Task: estimate the r2SCAN result for SnV in #139.
Answer: room-temperature resistivity 56.6 uOhm cm

Task: estimate the r2SCAN result for CMo3NTa in #8.
Answer: room-temperature resistivity 34.5 uOhm cm

In the lab, TiNbAlC (P63/mmc) shows a resistivity of 78 μΩ cm (300 K).
Q: What does r2SCAN give for TiNbAlC in P63mc?
A: The room-temperature resistivity is 18.7 uOhm cm.

Experimentally, Cu3Sn (Cmcm) has a resistivity of 8.93 μΩ cm (polycrystal, 295 K, van der Pauw).
Q: What does PBEsol give for Cu3Sn in #139?
A: The room-temperature resistivity is 5.6 uOhm cm.

Q: What does PBEsol give for GaInMg5 in #123?
A: The room-temperature resistivity is 9.1 uOhm cm.

Q: What does r2SCAN give for CaRuNiSi2 in I-4m2?
A: The room-temperature resistivity is 13.3 uOhm cm.

Task: estimate the PBEsol result for VNbN2 in Pmm2 (remark: doubtful).
Answer: room-temperature resistivity 24.3 uOhm cm

Q: What does r2SCAN give for Al2CuRu in #65?
A: The room-temperature resistivity is 12.7 uOhm cm.

Q: What does r2SCAN give for LaN2Ti in #166?
A: The room-temperature resistivity is 31.8 uOhm cm.

Task: estimate the PBEsol result for C2GaInV4 in #187.
Answer: room-temperature resistivity 22.7 uOhm cm

Q: What does PBEsol give for ZrTaSi in P-62m (on the lattice of ZrMoSi) (remark: doubtful)?
A: The room-temperature resistivity is 296.9 uOhm cm.

Task: estimate the r2SCAN result for Hf2Si2TaZr in #42.
Answer: room-temperature resistivity 26.5 uOhm cm

Q: What does PBEsol give for Al2Cu3PdZr2 in #156?
A: The room-temperature resistivity is 30.1 uOhm cm.

Task: estimate the PBEsol result for Ru2Rh in C2/c.
Answer: room-temperature resistivity 10.6 uOhm cm

Q: What does r2SCAN give for CNNbTa in #25?
A: The room-temperature resistivity is 26.6 uOhm cm.

Task: estimate the r2SCAN result for CuTaTi in #129.
Answer: room-temperature resistivity 26.8 uOhm cm